MgAlSbTe (space group Pna21), (110) surface / r2SCAN / surface energy 0.35 J/m2
Al3Si2 (011) surface (space group No. 51) / PBEsol / surface energy 1.09 J/m2
ordered MnGe0.5Si0.5 (space group No. 4), gap: HSE06 / r2SCAN, with independent particles / thickness for an optical density of 3 at 193 nm 36 nm / film's refractive index n at 193 nm 2.43 / film's extinction coefficient k at 193 nm 2.80
Al3BeZr6C8 (space group No. 6) / r2SCAN+rVV10 / net magnetic moment 0.00 μB/atom
SbIF2 (space group Pca21) / HSE06 / theoretical band gap 3.60 eV
AgSbTe4 (space group No. 63) / rev-vdW-DF2 / density 6.95 g/cm³ / energy above competing phases 70 meV/atom / states at Fermi level 0.58 per eV per atom
Hf2V3Si (space group R-3m) / r2SCAN / density 9.15 g/cm³ / energy above competing phases 79 meV/atom / cohesive energy 5.55 eV/atom / states at Fermi level 1.09 per eV per atom
Fe3GeTe2 (space group No. 194), double counting: fixed, bands: r2scan, kelvin: 600 / r2SCAN+DMFT at 600 K with a fixed double counting / resistivity's change with a tenth of the assumed scattering rate 6 % / paramagnet's electronic thermal conductivity at 600 K by DMFT 5.5 W/(m K)
ordered CuSn0.75Ge0.25 (space group No. 187) / r2SCAN / formation energy 0.06 eV/atom
TaTiHf2Pb2BaKS12 (space group No. 6) / HSE06 / theoretical least direct gap 1.19 eV
Sn2K2O3 (space group No. 12) / r2SCAN+rVV10 / volume 20.4 Å³/atom; vs lab value: Sn2K2O3 (R-3m): volume = 21.28 Å³/atom (diffraction)
AlZn4Cu5 (space group No. 83) / r2SCAN / shear modulus 47 GPa / Young's modulus 127 GPa
Fe16MnTi7Si8 (110) surface (space group No. 225) / r2SCAN / surface energy 2.65 J/m2
Ta3YO6 (space group No. 182) / r2SCAN / net magnetic moment 0.00 μB/atom
Al6Yb2SrBa6O18 (space group No. 166) / r2SCAN / bulk modulus 102 GPa
NiBaO2 (space group No. 63) / r2SCAN+U, harmonic / lowest optical phonon at Γ (negative if imaginary) by r2SCAN+U 36 cm⁻¹ / highest phonon at Γ without the LO shift by r2SCAN+U 600 cm⁻¹ / lowest phonon among the waves that double the cell (negative if imaginary) by r2SCAN+U 35 cm⁻¹ / most imaginary phonon (negative, or 0 if there is none) by r2SCAN+U 0 cm⁻¹ / top of the phonon spectrum by r2SCAN+U 628 cm⁻¹ / mean phonon frequency by r2SCAN+U 301 cm⁻¹
GaCsBr4 (001) surface (space group No. 62) / r2SCAN / surface energy 0.06 J/m2
BiSc2Te (10-11) surface (space group No. 187) / r2SCAN+rVV10 / surface energy 1.04 J/m2
Fe9Ta7Sb8 (space group No. 216) / r2SCAN / largest atomic moment 3.11 μB / magnetisation 0.08 T / lead of parallel spins over the best other order 42 meV per magnetic atom
Ba4Bi2Te (space group I-42d), temperature: 600, bands: hse06, carriers: electrons, doping: 19 / strained cells' levels (r2SCAN, without spin-orbit coupling) / electrons' deformation potential 2.6 eV
Be4ZnTe5 (11-23) surface (space group No. 160) / r2SCAN+rVV10 / surface energy 0.64 J/m2
WHg2O4 (space group No. 15) / r2SCAN / electronic permittivity by r2SCAN 5.44
α-SnS (space group Pnma), temperature: 300, bands: hse06, carriers: holes, doping: 19 / AMSET without the carriers' screening of phonons (r2SCAN's bands fitted to HSE06's, with spin-orbit coupling) / mobility of holes at 300 K by AMSET 55 cm²/(V s) / mobility of holes at 300 K by AMSET along the second-best axis 72 cm²/(V s) / share of polar phonons in the pure crystal's scattering of holes at 300 K 85 % / rate at which polar phonons scatter holes in the pure crystal at 300 K 51.8 per ps / mobility with 10¹⁹ holes per cm³ at 300 K by AMSET 42 cm²/(V s) / conductivity with 10¹⁹ holes per cm³ at 300 K by AMSET 67 S/cm; vs lab value: hole mobility = 90 cm²/(V s) (295 K)
BaTa3S7 (space group P-6) / PBEsol / theoretical band gap 0.00 eV